Calculated properties

Q: What does DFT-LDA give for KNa<sub>2</sub>Au<sub>3</sub>As<sub>2</sub> [No. 166]?
A: The formation energy from the elements is -0.41 eV atom⁻¹.

Task: estimate the HSE result for SrCuO6I [P312].
Answer: net magnetization 0.22 μ_B/atom

Task: estimate the SCAN+rVV10 result for LaBiO<sub>4</sub> [No. 15].
Answer: calculated smallest direct gap 1.597 eV

Task: estimate the HSE result for lutetium substituting for uranium in UV<sub>2</sub> [No. 227] (1 of 8 replaced).
Answer: substitution energy 0.83 eV

Q: What does HSE06+D3(BJ) give for a neutral interstitial oxygen atom in ordered SnS<sub>1.5</sub>Te<sub>0.5</sub> [No. 1] (periodic cell with 24 atoms)?
A: The N(E) within ~0.4 eV of E<sub>F</sub> is 0.097 states/eV per atom.

Q: What does HSE give for YZrMo4 [F-43m]?
A: The N(E) within ~0.4 eV of E<sub>F</sub> is 0.728 states/eV per atom.

Q: What does rMS-RPBEl give for a (010) film of V2FePt3 (about 11 Å thick ({110} on the underlying tetragonal axes)) (remark: not the ground state; doubtful)?
A: The net magnetization is 0.05 μ_B/atom.

Task: estimate the r²SCAN result for YAgZrS4 [Imma].
Answer: atomic volume 23.6 Å3/atom

Task: estimate the HISS result for a CuO<sub>2</sub>Br(11-20) slab [No. 166] (film thickness 7.9 Å).
Answer: calculated electronic band gap 0.00 eV

Q: What does mTASK give for UV<sub>2</sub>O<sub>6</sub> [No. 12] (remark: doubtful)?
A: The N(E) within ~0.4 eV of E<sub>F</sub> is 0.319 states/eV per atom and the near-E<sub>F</sub> spin polarization is 100 %.

Q: What does vdW-DF2 give for a neutral vanadium vacancy (site 2 of 4) in V<sub>15</sub>Ru [No. 221] (32-atom supercell, Ru-rich conditions) (remark: doubtful: it includes the strain energy of another functional's geometry)?
A: The formation energy E<sub>f</sub> is 1.33 eV.

Q: What does PET-OMat-S (machine-learned potential) give for Ca<sub>2</sub>PdIn [No. 123] (remark: doubtful: it relaxed to a cell whose proportions differ from the given one's by over 8%)?
A: The polycrystalline shear modulus in the Voigt-Reuss-Hill approximation is 20.48 GPa, the VRH-averaged elastic modulus E is 52.90 GPa, the elastic stiffness c11 is 71.68 GPa, the elastic stiffness c12 is 28.38 GPa, the elastic stiffness c13 is 32.51 GPa and the elastic stiffness c33 is 52.93 GPa.

Q: What does HSE06+D3(BJ) give for Te substituting for Sn in 4H-SnS2 [P63mc] (1 in 18)?
A: The calculated largest energy gap near the Fermi level is 1.469 eV and the calculated HOMO-LUMO energy gap ΔE<sub>HL</sub> is 1.469 eV.
When undoped SnS2 (4-layer polytype, P63mc) is measured, the band gap is 2.22 eV (optical absorption).

Task: estimate the GW (G0W0 from r2SCAN) result for MnPdO<sub>4</sub> [No. 14].
Answer: calculated largest energy gap near the Fermi level 0.976 eV and calculated HOMO-LUMO energy gap ΔE<sub>HL</sub> 0.976 eV

Task: estimate the GGA-PBEsol result for a neutral aluminum vacancy in L21 HfCu<sub>2</sub>Al (periodic cell with 32 atoms).
Answer: N(E) within ~0.4 eV of E<sub>F</sub> 0.322 states/eV per atom

Task: estimate the r2SCAN+rVV10 result for zinc substituting for gallium in CaGaAlS<sub>4</sub> [No. 15] (1 of 6 replaced) (remark: doubtful: it includes the strain energy of another functional's geometry).
Answer: substitution energy 1.22 eV